Computed values

SrRhZnAl2 (space group I4mm) by DFT-PBEsol -> density of states within about 0.2 eV of the Fermi level 0.530 states/eV per atom, shear modulus (Hill average) 34.54 GPa, Young's modulus (Hill average) 89.36 GPa, elastic constant C11 111.5 GPa, elastic constant C12 40.09 GPa, elastic constant C13 57.83 GPa
WC-type zirconium monosulfide, ε_biax = +1% in the (10-10) plane by DFT (r2SCAN) -> density of states within about 0.2 eV of the Fermi level 0.078 states/eV per atom, energy relative to the unstrained cell 2.948 meV/atom, mean in-plane stress, positive in tension 2.704 GPa
PtTe2 (space group P-3m1), -1.6% biaxial strain in the (0001) plane by v2-sregTM -> density of states within about 0.2 eV of the Fermi level 0.378 states/eV per atom, mean Fermi velocity 4.829 10⁵ m/s
tricopper silicide (Cu3Si) (space group Pm-3m) by mBEEF -> density of states within about 0.2 eV of the Fermi level 0.273 states/eV per atom, mean Fermi velocity 10.22 10⁵ m/s
TiW2CN2 (space group P3m1) by r2SCAN+SOC (remark: doubtful: the cells may be in different spin or electronic states, so their differences needn't come from the stated change) -> density of states within about 0.2 eV of the Fermi level 0.374 states/eV per atom
YAu5 (space group F-43m) by HSEsol -> density of states within about 0.2 eV of the Fermi level 0.487 states/eV per atom
Zr3Cu4Ga2 (space group P-62m) by HISS -> density of states within about 0.2 eV of the Fermi level 0.312 states/eV per atom
Ta3Pt4Cu (space group Pmmm), in the Ta3Ru4Cu lattice by hybrid DFT (HSE06) -> density of states within about 0.2 eV of the Fermi level 0.514 states/eV per atom
NaAlVO4 (space group I-4) by DFT (LDA) -> density of states within about 0.2 eV of the Fermi level 0.655 states/eV per atom, spin polarisation near the Fermi level 100 %, largest spin moment on one atom 0.886 μB
Ag5In (space group P4/mmm) by DFT (LDA) -> density of states within about 0.2 eV of the Fermi level 0.287 states/eV per atom
Zr2N2Te (space group P63/mmc), +2% biaxial strain in the (0001) plane, other dimensions held by hybrid DFT (HSE06) -> density of states within about 0.2 eV of the Fermi level 0.044 states/eV per atom, energy relative to the unstrained cell 13.93 meV/atom, mean in-plane stress, positive in tension 6.415 GPa
LaNi2Al3 (space group P6/mmm) by LDA (VWN) -> density of states within about 0.2 eV of the Fermi level 0.659 states/eV per atom
CaPdGa6 (space group P4/mmm), in the CaPdAl6 lattice by DFT-PBEsol -> density of states within about 0.2 eV of the Fermi level 0.305 states/eV per atom
V2SiMoC4 (space group P3m1) by BLYP -> density of states within about 0.2 eV of the Fermi level 0.619 states/eV per atom
TaPdGeSi (space group Pmn21) by optPBE-vdW -> density of states within about 0.2 eV of the Fermi level 0.564 states/eV per atom
TaIrAuNi (space group I-4m2) by optB86b-vdW -> density of states within about 0.2 eV of the Fermi level 0.450 states/eV per atom, mean Fermi velocity 4.479 10⁵ m/s
Ta2RuN (space group P-6m2) by DFT-PBEsol -> density of states within about 0.2 eV of the Fermi level 0.884 states/eV per atom, mean Fermi velocity 2.932 10⁵ m/s, Drude plasma energy (mean over directions) 4.561 eV, Drude plasma energy (in the basal plane) 5.269 eV, Drude plasma energy (along c) 2.625 eV, resistivity times mean free path, ρλ (mean over directions) 8.734 10⁻¹⁶ Ω m²
ZrPd2Cd (space group Fm-3m), in the ZrPd2In lattice by WC -> density of states within about 0.2 eV of the Fermi level 0.674 states/eV per atom, mean Fermi velocity 4.921 10⁵ m/s
PbGe2Si7 (space group R3m) by AM05 -> density of states within about 0.2 eV of the Fermi level 0.112 states/eV per atom
W4Nb3Mo (space group Cm), +1.5% biaxial strain in the (001) plane by DFT-PBEsol -> density of states within about 0.2 eV of the Fermi level 0.484 states/eV per atom, energy relative to the unstrained cell 9.182 meV/atom, mean in-plane stress, positive in tension 5.965 GPa
Cu2SnTe3 (space group Imm2), at 3 GPa by DFT (r2SCAN) -> density of states within about 0.2 eV of the Fermi level 0.074 states/eV per atom
hexagonal iron monogermanide by r2SCAN-L -> density of states within about 0.2 eV of the Fermi level 0.728 states/eV per atom, spin polarisation near the Fermi level -31.72 %, largest spin moment on one atom 1.534 μB; vs experimental value: ordered moment 1.5 μB (B35-type hexagonal kagome (CoSn type), single crystal, for Fe, neutron scattering)
TiMo2TaSi4 (space group Pmm2), uniaxially strained by +3% along [010], zero transverse strain by DFT-PBEsol -> density of states within about 0.2 eV of the Fermi level 0.456 states/eV per atom, energy relative to the unstrained cell 14.66 meV/atom, uniaxial stress, positive in tension 10.45 GPa
BaPd2P4 (space group I4/mmm) by rSCAN -> density of states within about 0.2 eV of the Fermi level 0.270 states/eV per atom